At the HSE06 level, Cs2Hg2Se3 (C2/m, no. 12) shows an atomic volume of 36 Å³/atom. According to MACE-MPA-0 (machine-learned potential), Hf5Bi4 (I4/m) (-0.8% biaxial strain in the (001) plane) has an atomic volume of 26 Å³/atom. At the r2SCAN level, Sr2Cu3O5 (Cmmm, no. 65) shows an atomic volume of 13 Å³/atom. At the PBEsol level, SmFe2C2 (I4/mmm, no. 139) (+3% biaxial strain parallel to (100)) shows an atomic volume of 12 Å³/atom. According to r2SCAN, TiGaF6 (R-3, no. 148) has an atomic volume of 12 Å³/atom. At the r2SCAN level, rutile-type PdF2 (initial symmetry Pnnm) shows an atomic volume of 13 Å³/atom. Experiment gives it a volume of 13.87 Å³/atom (diffraction). At the rev-vdW-DF2 level, MgSn5O6 (P4mm, no. 99) shows an atomic volume of 18 Å³/atom. According to PET-OMat-S (machine-learned potential), InSnO3 (P-31m, no. 162) (-0.8% biaxial strain parallel to (0001)) has an atomic volume of 18 Å³/atom. According to r2SCAN, ZrNbGe (I4/mmm) has an atomic volume of 19 Å³/atom. At the HSE06 level, Nb3Rh (Cmcm, no. 63) shows an atomic volume of 17 Å³/atom. As measured, Nb3Rh (Pm-3n) has a volume of 16.73 Å³/atom (diffraction). According to MACE-MPA-0 (machine-learned potential), Mo3Se2S2 (C2/m, no. 12) has an atomic volume of 17 Å³/atom. According to r2SCAN, LaScCu2Ni2 (P-3m1, no. 164) has an atomic volume of 17 Å³/atom. According to PBEsol, Ca3HfRh8 (P3m1, no. 156) has an atomic volume of 17 Å³/atom. At the vdW-DF-C09 level, Pm2O3 (P-3m1, no. 164) shows an atomic volume of 15 Å³/atom. At the PBEsol level, Sn2GePb (P-6m2) (+0.8% biaxial strain in the (10-10) plane) shows an atomic volume of 33 Å³/atom. At the SOGGA level, PbHg2ZnTe4 (R3m, no. 160) shows an atomic volume of 35 Å³/atom. At the PET-OMat-S (machine-learned potential) level, Cs3WO8 (I-42m, no. 121) shows an atomic volume of 20 Å³/atom. According to SevenNet-0 (machine-learned potential), SrHfO3 (P63/mmc) has an atomic volume of 15 Å³/atom. At the PBEsol level, NbMo8 (I4/mmm) (-1% biaxial strain in the (001) plane) shows an atomic volume of 15 Å³/atom. At the rev-vdW-DF2 level, Sn2Ta2SSe7 (P3m1, no. 156) shows an atomic volume of 24 Å³/atom. At the PBEsol level, Ce2O2Cl5 (Cmmm, no. 65) shows an atomic volume of 26 Å³/atom. According to MACE-MPA-0 (machine-learned potential), In2Ga3P4As (Cm, no. 8) (uniaxial [100] strain of -2%) has an atomic volume of 23 Å³/atom. According to PBEsol, ZnWO4 (I4_1/a, no. 88) has an atomic volume of 11 Å³/atom. Measurements on ZnWO4 (P2/c) find a volume of 11.03 Å³/atom (diffraction). According to r2SCAN, Hf4TeSe3 (C2) has an atomic volume of 20 Å³/atom.